NbCuK$_{2}$Se$_{4}$ (space group Fddd) | r2SCANh | theoretical minimum direct band gap: 2.67 eV | theoretical band gap with SOC: 2.49 eV | ρ$_{calc}$: 3.87 g/cc | energy above the lowest-energy combination of other phases: -4 meV/atom
CuInTeS (space group Cc) | HSE06 | theoretical minimum direct band gap: 1.09 eV | theoretical band gap with SOC: 0.97 eV
V$_{3}$ScO$_{9}$ (space group P2$_{1}$) | HSE06 | theoretical minimum direct band gap: 3.09 eV
In$_{4}$Sb$_{3}$P (space group Pmm2) | HSE06 | theoretical minimum direct band gap: 0.27 eV
Ga$_{2}$Cs$_{2}$Sb$_{2}$O$_{7}$ (space group P-3m1) | HSE06 | theoretical minimum direct band gap: 4.75 eV | theoretical band gap with SOC: 4.65 eV
GaTcTi (space group I4mm) | r2SCAN | theoretical minimum direct band gap: 0.75 eV
Ga$_{4}$CdSb$_{4}$Se (space group R3m) | HSE06 | theoretical minimum direct band gap: 0.69 eV | theoretical band gap with SOC: 0.45 eV | ρ$_{calc}$: 5.48 g/cc | energy above the lowest-energy combination of other phases: 7 meV/atom
ZnNdSbO (space group P4/nmm) | HSE06+D3 (remark: 4f levels left out) | theoretical minimum direct band gap: 0.84 eV
Y$_{3}$RuP$_{4}$O$_{16}$ (space group P1) | HSE06 | theoretical minimum direct band gap: 3.27 eV
RbOCN (rubidium cyanate) (space group Ima2) | HSE06 | theoretical minimum direct band gap: 6.24 eV | theoretical band gap with SOC: 6.16 eV
Mg2ZnAs2 (space group P3m1) | HSE06 | theoretical minimum direct band gap: 1.32 eV | theoretical band gap with SOC: 1.02 eV | ρ$_{calc}$: 4.35 g/cc | energy above the lowest-energy combination of other phases: 7 meV/atom
FeB$_{2}$ (iron diboride) (space group Pnma) | HSE06 | theoretical minimum direct band gap: 1.41 eV
Zn$_{3}$MgO$_{4}$ (space group Cm) | r2SCAN | theoretical minimum direct band gap: 1.79 eV; vs experimental value: Mg0.25Zn0.75O (alloy, wurtzite, P63mc): band gap = 3.8 eV (film, 300 K, optical absorption)
BaSm2O4 (space group Pnma) | HSE06 (remark: 4f levels left out) | theoretical minimum direct band gap: 4.63 eV | theoretical band gap with SOC: 4.61 eV
NbCuO$_{3}$ (space group C2/m) | r2SCAN | theoretical minimum direct band gap: 1.27 eV; vs experimental value: smallest direct gap = 2.09 eV (powder, diffuse reflectance)
Nb$_{4}$Ba$_{5}$O$_{15}$ (space group P-3m1) | HSE06 | theoretical minimum direct band gap: 4.15 eV | theoretical band gap with SOC: 4.11 eV; vs experimental value: smallest direct gap = 3.9 eV (powder, diffuse reflectance), band gap = 3.85 eV (layered perovskite)